First-principles data

monoclinic ScCuV2O7 [C2] / PBEsol (remark: doubtful: it relaxed to a cell whose proportions differ from the given one's by over 8%) / volume: 12.3 Å³/atom
triclinic C32H30O8S2 [P-1], at 2 GPa / r2SCAN+D3(BJ) / volume: 8.5 Å³/atom [lab value: C32H30O8S2 (P-1) at ambient pressure: volume 9.78 Å³/atom (100 K, diffraction)]
orthorhombic Ta2O5 [Pmma] / r2SCAN / volume: 12.5 Å³/atom [lab value: Ta2O5 (Pmmm): volume 12.73 Å³/atom (diffraction)]
orthorhombic ZrRhGa [Pnma] / SevenNet-l3i5 (machine-learned potential) / volume: 17.5 Å³/atom
orthorhombic Ta3Mo5 [Imm2] / r2SCAN / volume: 16.4 Å³/atom
rhombohedral InBAs2 [R3m] / BEEF-vdW / volume: 21.6 Å³/atom
beta-W-type Nb3In, +2% biaxial strain in the (001) plane / MS0 / volume: 18.9 Å³/atom [lab value: unstrained Nb3In (Pm-3n): volume 18.64 Å³/atom (diffraction)]
rhombohedral TiWCN [R3m] / r2SCAN / volume: 10.1 Å³/atom
trigonal Ni2PtAl3 [P3m1], -1% biaxial strain in the (10-10) plane / HSE06 / volume: 13.4 Å³/atom
hexagonal Nb3ZrSi2Sn2 [P-6m2] / HSE06 / volume: 19.5 Å³/atom
monoclinic Mo2Re2SSe7 [Cm], +1.6% uniaxial strain along [001] / r2SCAN+D3(BJ) / volume: 20.2 Å³/atom
orthorhombic C2N2Te3 [Pnma], +3.6% biaxial strain in the (100) plane / rVV10 / volume: 26.5 Å³/atom
ZnSiO3 [Cmcm] / SevenNet-l3i5 (machine-learned potential) / volume: 8.7 Å³/atom [lab value: ZnSiO3 (C2/c): volume 11.05 Å³/atom (diffraction)]
orthorhombic VRh [Cmmm], -0.75% uniaxial strain along [010] / MACE-MPA-0 (machine-learned potential) / volume: 13.6 Å³/atom [lab value: unstrained VRh (P4/mmm): volume 13.58 Å³/atom (diffraction)]
monoclinic CsKI2O6 [Pm] / HSE06 / volume: 19.5 Å³/atom
rhombohedral LaCr2AlO6 [R3] / HSEsol (remark: not the ground state) / volume: 10.5 Å³/atom
monoclinic LaMoN3 [P21/m], -1% biaxial strain in the (001) plane / r2SCAN / volume: 16.8 Å³/atom
zinc-blende MgSe [F-43m], +3% biaxial strain in the (001) plane / HSE06 / volume: 26.6 Å³/atom
TaTi2O6 [P-31c] / MACE-MPA-0 (machine-learned potential) / volume: 11.0 Å³/atom
cubic YAgCuSn [F-43m] / MACE-MPA-0 (machine-learned potential) / volume: 20.3 Å³/atom
monoclinic CdI3 [C2], +2.4% biaxial strain in the (100) plane / r2SCAN / volume: 47.6 Å³/atom
orthorhombic Sc2PSe [Pmmn], +0.75% biaxial strain in the (001) plane / optPBE-vdW / volume: 20.1 Å³/atom
triclinic C26H18Se2 [P-1], at 2 GPa / LDA / volume: 8.8 Å³/atom [lab value: C26H18Se2 (P-1) at ambient pressure: volume 11.06 Å³/atom (292 K, diffraction)]
tetragonal ZrTa2C3 [I4/mmm], +1.2% uniaxial strain along [100] / PBEsol / volume: 11.5 Å³/atom
trigonal W2MoCo2Si4 [P3m1] / PET-OMat-S (machine-learned potential) / volume: 15.1 Å³/atom
cubic SiO2 [Ia-3d], -1.5% biaxial strain in the (111) plane / PET-OMAD-S (machine-learned potential) / volume: 17.1 Å³/atom [lab value: unstrained SiO2 (P3221): volume 12.56 Å³/atom (diffraction)]
Zn3SiGe2C3S3 [P31c] / r2SCAN / volume: 14.7 Å³/atom
Hf2PdN [Cmcm] / PBEsol / volume: 14.7 Å³/atom
monoclinic Pb2YNbO6 [C2/m] / r2SCAN / volume: 14.4 Å³/atom
rhombohedral Pb3Hg2S4Te [R3m], at 6 GPa / PET-MAD-S 1.6 (machine-learned potential) / volume: 23.8 Å³/atom
orthorhombic SrTiO3 [Amm2] / PBEsol+U (remark: doubtful) / volume: 11.9 Å³/atom [lab value: SrTiO3 (Pm-3m): volume 11.85 Å³/atom (diffraction)]
orthorhombic SnSi5Ge6 [C222] / r2SCAN / volume: 22.4 Å³/atom